Computed values

alpha-Bi2O2(SeO3) [Aem2] was studied in r²SCAN+D3, where its formation energy equals -1.24 eV per atom. Experiment gives it a formation enthalpy of -902.5 kJ/mol (298.15 K, determinations scatter widely, none recommended, solution calorimetry). Within r²SCAN, alpha-MnS [Fm-3m] is found to have a formation energy of -1.08 eV per atom. In the lab, it shows a formation enthalpy of -213.8 kJ/mol (alabandite, 298.15 K). δ-S3Y2 was studied in PBE, where its formation energy equals -2.11 eV per atom. When it is measured, the formation enthalpy is -1180 kJ/mol (298 K). BiCu3O2(SeO3)2Cl [Pmmn] was studied in HSE06, corrected for spin-orbit coupling, where its formation energy equals -0.85 eV per atom. Within BLYP, parascandolaite (F3KMg) is found to have a formation energy of -3.43 eV per atom. Within r²SCANh, S3Zr [P21/m] is found to have a formation energy of -1.45 eV per atom. Measurements on it find a formation enthalpy of -619.8 kJ/mol (powder, assessed value from Chemical Thermodynamics of Zirconium). AsK3S11Ta2 [Cc] was studied in PBEsol, where its formation energy equals -0.86 eV per atom. LaOs4Sb12 [Im-3] was studied in SCAN, where its formation energy equals -0.26 eV per atom. CdTe was studied in MS2, where its formation energy equals -0.40 eV per atom. In experiments on it, the formation enthalpy is -0.477 eV/atom (298 K). Within vdW-DF-cx, Na2O7Ti3 [P21/m] is found to have a formation energy of -2.89 eV per atom. As measured, Na2O7Ti3 (P21/m) has a formation enthalpy of -850 kcal/mol, or -3.072 eV/atom (298 K). Within r²SCAN+D3, F2S3SnSr2 [Pnma] is found to have a formation energy of -2.47 eV per atom. Within PBE, argyrodite (Ag8GeS6) (remark: it relaxed far from the starting structure) is found to have a formation energy of -0.14 eV per atom. In experiments on Ag8GeS6 (Pna21), the formation enthalpy is -287.9 kJ/mol (powder, 298 K, EMF with Ag4RbI5 solid electrolyte).